First-principles data

cubic BiFeSrBaO$_6$ (F$\bar{4}$3m) by DFT (LDA) (remark: not the ground state) -> net magnetic moment μ 0.30 Bohr magnetons per atom
SnGe5N8 (Pm), -3.6% biaxial strain in the (001) plane, other dimensions held by PET-MAD-S 1.6 (machine-learned potential) -> energy difference ΔE with respect to the unstrained lattice 39.42 meV/atom, mean biaxial stress (tension positive) -14.33 GPa
orthorhombic Zr$_2$SrBaO$_6$ (Pmm2), (001) biaxial strain, ε = +0.75% by HSEsol -> calculated bandgap energy 4.62 eV
cubic zirconium nitride by DFT-PBEsol (remark: without LO-TO splitting) -> highest phonon wavenumber at q = 0 (without LO–TO splitting) 501 1/cm
monoclinic Sn$_2$Ga$_2$Pt$_3$ (Cm) by DFT-PBE -> density of electronic states g(E) within roughly 0.2 eV on either side of the Fermi level 0.407 states/eV per atom
monoclinic VTi$_2$HfO$_8$ (P2), [010] axis strained uniaxially by +1% by DFT (LDA) -> net magnetic moment μ 0.08 Bohr magnetons per atom
orthorhombic MoHfGe$_2$ (Pmmn), using the HfTiGe$_2$ cell parameters by LAK -> density of electronic states g(E) within roughly 0.4 eV on either side of the Fermi level 0.566 states/eV per atom
trigonal ZrSnS$_2$Se$_2$ (P3m1) by PBE+D3(BJ) -> calculated bandgap energy 0.00 eV
MoSe$_2$ (molybdenum diselenide), freestanding sheet, under an in-plane biaxial strain of +1.5% by DFT (LDA) -> IP 5.70 eV
hexagonal Al$_3$InC$_3$ (P$\bar{6}$m2), under uniaxial strain of +1% in the [0001] direction, other dimensions fixed by DFT (LDA) -> density of electronic states g(E) within roughly 0.2 eV on either side of the Fermi level 0.276 states/eV per atom
Na$_2$H$_6$SnSe$_6$, freestanding sheet by HSE06@PBE -> electron affinity (EA) 3.19 eV
monoclinic MoSnSe$_4$ (P2/m) by vdW-DF -> atomic volume 27.6 Å^3/atom
K3Sb (Fm-3m), at 2 GPa by DFT (LDA) -> electron effective mass m* 0.16 m₀
orthorhombic VPd$_4$Si (Pmmn) by DFT-r2SCAN (remark: not the ground state) -> density of electronic states g(E) within roughly 0.4 eV on either side of the Fermi level 0.702 states/eV per atom, DOS spin polarization near E$_F$ 44.55 %, maximum site-projected spin moment 1.832 μB
orthorhombic Ti$_3$Sr$_2$BaO$_9$ (Cmmm) by revPBE -> formation energy from the elements -3.11 eV per atom
α-TeVO$_4$ (P2$_1$/c) by DFT-PBE -> d$_{min}$(V–first shell) 1.720 angstrom, d$_{max}$ from V to its first coordination shell 2.086 angstrom
La2YAl3O9 (P-3m1) by AM05 -> ⟨ε$_∞$⟩ 4.778, mean long-wavelength refractive index 2.186, linear birefringence (e-ray index minus o-ray index) -0.003
tetragonal Pb$_8$Sb$_4$OH$_2$ (I4/mmm) by MACE-MPA-0 (machine-learned potential) -> wavenumber of the lowest-lying optical phonon at the Brillouin zone centre (negative if imaginary) -133.4 1/cm
monoclinic Zn$_3$PbSe$_2$Te$_2$ (Cm), +2.4% biaxial (010) strain at constant perpendicular cell length by PBE+D3 -> calculated minimum vertical band gap 1.193 eV
T′-lanthanum cuprate by DFT-PBEsol -> atomic volume 14.0 Å^3/atom; vs measured: La2CuO4 (Cmce): volume 13.58 Å³/atom (diffraction)
TiSSe, sheet, on the lattice of MoSSe by vdW-DF-C09 -> density of electronic states g(E) within roughly 0.2 eV on either side of the Fermi level 0.301 states/eV per atom
tetragonal TiHfSr$_3$O$_7$ (I4mm) by DFT-r2SCAN -> formation energy from the elements -3.51 eV per atom
SiC (P3m1) by DFT-PBEsol -> density of electronic states g(E) within roughly 0.4 eV on either side of the Fermi level 0.117 states/eV per atom
orthorhombic Al$_2$B$_2$N$_3$P (Amm2) by DFT-PBE (remark: doubtful: it includes the strain energy of another functional's geometry) -> formation energy from the elements -0.47 eV per atom
cubic Cd$_3$ZnTe$_4$ (P$\bar{4}$3m), [110] axis strained uniaxially by -1.2% by bond-order (force field) -> atomic volume 32.1 Å^3/atom
PtPdSi2 (P21/m) by DFT-r2SCAN -> formation energy from the elements -0.62 eV per atom
tetragonal AlSc$_4$N$_5$ (I4/mmm), [100] axis strained uniaxially by -1% by SevenNet-l3i5+D3(BJ) (machine-learned potential) -> energy difference ΔE with respect to the unstrained lattice 1.247 meV/atom, uniaxial stress σ (positive in tension) -3.761 GPa
triclinic Li$_2$W$_2$O$_7$ (lithium ditungstate) (P$\bar{1}$), (001) biaxial strain, ε = +2% by DFT-PBEsol (remark: doubtful: two programs disagree under PBEsol) -> hole conductivity effective mass (directional harmonic mean) 4.897 m₀
rhombohedral GaScMg$_3$O$_6$ (R3m), +2.25% shear deformation between [1$\bar{1}$00] and [0001] by DFT-PBEsol -> mean distance to the closest neighbouring atom 1.966 angstrom, d$_{min}$(Ga–first shell) 1.900 angstrom, d$_{max}$ from Ga to its first coordination shell 1.956 angstrom
tetragonal FeMnGe$_4$ (I422) by MACE-MPA-0 (machine-learned potential) -> atomic volume 15.0 Å^3/atom
rhombohedral Sc$_2$YLuO$_6$ (R32), using the LaYSc$_2$O$_6$ cell parameters by BLYP -> calculated minimum vertical band gap 3.472 eV
MgAl2O4 spinel (Fd-3m), -0.5% biaxial strain in the (001) plane by PBEsol+D3 -> energy difference ΔE with respect to the unstrained lattice 0.308 meV/atom, mean biaxial stress (tension positive) -1.082 GPa